As measured, Sn (Fd-3m) has a volume of 34.19 Å³/atom (diffraction). Calculations on alpha-Sn (Fd-3m) with MS2 yield a cell volume per atom of 34.6 Å³/atom.
Calculations on a 2D form of CdSn3O4 with DFT-PBEsol (remark: doubtful) yield an ionisation energy of 5.19 eV.
With PET-OMAD-S (machine-learned potential), we obtain for Zn4C3 (R-3m) (remark: without LO-TO splitting) an ω_max(Γ) of 505 cm-1.
Calculations on delta′-Ti2N (at a pressure of 7.5 GPa) with DFT-PBE yield a density of states within about 0.2 eV of the Fermi energy of 0.425 states/eV per atom.
Calculations on alpha-TiO (C2/m) (-1% biaxial strain in the (001) plane) with DFT (r2SCAN) yield a strain-induced change in total energy of 3.369 meV/atom and a mean in-plane stress (negative in compression) of -4.817 GPa.
When CdTe (F-43m) is measured, the shear modulus is 14.2 GPa, the Young's modulus is 37 GPa (zincblende), the Poisson's ratio is 0.41 (zincblende), the longitudinal speed of sound is 3.4 km/s (zincblende, 300 K) and the transverse speed of sound is 1.7 km/s (zincblende, 300 K). With Stillinger-Weber (force field), we obtain for zinc blende CdTe a modulus of rigidity (Hill average) of 19.92 GPa, a VRH Young's modulus of 51.71 GPa, a total energy per atom referenced to the wurtzite (B4) structure of -0.01 meV/atom, a Poisson's ratio (Voigt–Reuss–Hill average) of 0.298, a vL (polycrystal) of 3.435 km s⁻¹ and a polycrystalline shear wave velocity of 1.843 km s⁻¹.
With DFT-PBE, we obtain for ordered W0.25Mo0.75 (Immm) a density of states within about 0.2 eV of the Fermi energy of 0.577 states/eV per atom and a mean magnitude of the group velocity on the Fermi surface of 7.291 10⁵ m/s.
With HSE06@PBE, we obtain for K2PdBr4 (P4/mmm) (same cell size and shape as K2PdCl4) a computed min. direct gap of 2.394 eV.
Calculations on CuSb2Au (Cmmm) with DFT-PBEsol (remark: doubtful: it includes the strain energy of another functional's geometry) yield an E_form of 0.29 eV atom⁻¹.
With PET-OMat-S (machine-learned potential), we obtain for ordered NiGe0.25Si0.75 (R3) a modulus of rigidity (Hill average) of 34.79 GPa, a VRH Young's modulus of 97.44 GPa, an elastic constant C11 of 231.2 GPa, an elastic constant C12 of 130.7 GPa, an elastic constant C13 of 135.8 GPa and an elastic constant C33 of 202.0 GPa.
With PET-OMat-S (machine-learned potential), we obtain for GaAl2Sb2As (Imm2) (remark: without LO-TO splitting) an ω_max(Γ) of 335 cm-1.
With DFT (LDA), we obtain for CdMnO2 (R-3m) a net spin moment of 1.24 Bohr magnetons per atom.